First-principles data

Calculations on BaZnAs2 (I4/mmm) with r2SCAN+rVV10 yield an unscreened Drude plasma frequency ħω_p of 3.79 eV, an unscreened plasma energy (minimum over polarisation directions) of 0.23 eV, a lowest plasmon excitation energy of 1.86 eV, a width of the transparency window above the plasmon of 0.00 eV, a solar absorptivity of the opaque material of 54 % and a VLT (10 nm film) of 66 %.
With r2SCAN+U, we obtain for O₉Ti₂V₄ (P-3c1) a K0 of 209 GPa.
With r2SCAN meta-GGA, we obtain for Co2ZnAl (P4/mmm) a largest sphere-integrated spin magnetisation of 0.82 μ_B.
Calculations on Br₅ClRb₂W (Fmm2) with r2SCAN+U+rVV10 yield a distance between the nearest tungsten and chlorine atoms of 2.37 Å, a distance between the nearest tungsten and bromine atoms of 2.53 Å and a distance between the nearest rubidium and bromine atoms of 3.60 Å.
With HSE06 hybrid DFT, we obtain for RbNdSnBr6 (P312) (remark: 4f levels left out) a theoretical minimum vertical gap between the valence and conduction bands of 4.12 eV, a theoretical electronic band gap Eg with SOC included of 3.95 eV and a theoretical spin-orbit-corrected direct band-gap energy of 3.95 eV.
With r2SCAN+rVV10, we obtain for C₄H₄O₂ (P-1) a C44 of 3.8 GPa, a C55 of 7.5 GPa, a C66 of 14.5 GPa, a C14 of 3.3 GPa, a C15 of 7.6 GPa and a C16 of 10.8 GPa.
With r2SCAN meta-GGA, we obtain for IrPRh (F-43m) a shear modulus μ of 102 GPa, a Young modulus of 271 GPa, a Poisson's ratio of 0.34, a density ρ of 12.8 g cm⁻³, a bulk modulus B of 275 GPa and a universal anisotropy index A^U of 2.7.
Calculations on BrCl₂Np (Cc) with r2SCAN+rVV10 yield a me* at 8° from the ab-plane normal of 8.9 mₑ, an electron effective mass along b of 30 mₑ and an electron m* at 8° relative to the a axis of 31 mₑ.
Calculations on AuHfSi (C2/m) with r2SCAN meta-GGA yield an ε″ (interband, 0.5 eV) of 50, an ε″ (interband, 0.75 eV) of 35, an ε″ (interband, 1 eV) of 24, an ε″ (interband, 1.25 eV) of 22, an ε″ (interband, 1.5 eV) of 21 and an ε″ (interband, 2 eV) of 21.
Measurements on BLaNNi (P4/nmm) find a Debye temperature of 412 K (polycrystal, calorimetric, heat capacity). With r2SCAN meta-GGA, we obtain for BLaNNi (P4/nmm) (remark: metallic, and in good metals electrons carry most of the heat) a κe at 300 K (Wiedemann–Franz, PBEsol) of 32 W m-1 K-1, a Pugh's ratio B/G of 2.59, a vl of 5.80 km/s, a transverse elastic wave velocity vt of 2.93 km/s, an average sound velocity of 3.28 km/s, a TD of 416 K and a minimum lattice thermal conductivity of 1.2 W m-1 K-1.
With r2SCAN+U, we obtain for Ba3MnNb2O9 (P-3m1) an EFG Vzz (Mn) of -0.71 ×10²¹ V/m², a quadrupole asymmetry parameter for manganese of 0.03, a Mn quadrupolar coupling magnitude of 5.63 MHz, a highest ν_NQR(Mn) of 1.69 MHz, an EFG Vzz (Nb) of 1.05 ×10²¹ V/m² and a quadrupole asymmetry parameter for niobium of 0.01.
Calculations on Ag₂Cl₉PuRb₃ (C2/m) with HSE06 hybrid DFT yield a theoretical band gap of 0.52 eV.